Calculated properties

Mg3Ni2As (space group Fd-3m)
functional: DFT-r2SCAN
volume: 15.3 Å³/atom

orthorhombic Ag2SO4 (space group Fddd)
functional: DFT-r2SCAN
volume: 13.7 Å³/atom
experiment: volume = 13.40 Å³/atom (diffraction)

K2CuF4 (space group Cmce)
functional: DFT-PBE
volume: 16.5 Å³/atom
experiment: volume = 15.85 Å³/atom (diffraction)

Cu₃Pt₂Y (space group Imm2, No. 44)
functional: DFT-r2SCAN
volume: 15.8 Å³/atom

ReRuO₄ (space group P2/c, No. 13)
functional: DFT-PBEsol
volume: 10.2 Å³/atom

HgK₂Te₂ (space group Ibam, No. 72)
functional: DFT-PBE
volume: 40.2 Å³/atom

NaMn3O6 (space group C2/m)
functional: DFT-PBE
volume: 12.8 Å³/atom

Ba₆Hf₄O₁₅H₂ (space group P1, No. 1)
functional: DFT-HSE06
volume: 15.0 Å³/atom

LaGeTe (space group P4/nmm, No. 129)
functional: DFT-PBE
volume: 29.0 Å³/atom

V2OF5 (space group P1)
functional: r2SCAN+rVV10
volume: 11.9 Å³/atom

Hf₃GeO₈ (space group I-42m, No. 121)
functional: DFT-r2SCAN
volume: 10.8 Å³/atom

Hf₂YSbO₈ (space group P1, No. 1)
functional: DFT-PBEsol
volume: 12.0 Å³/atom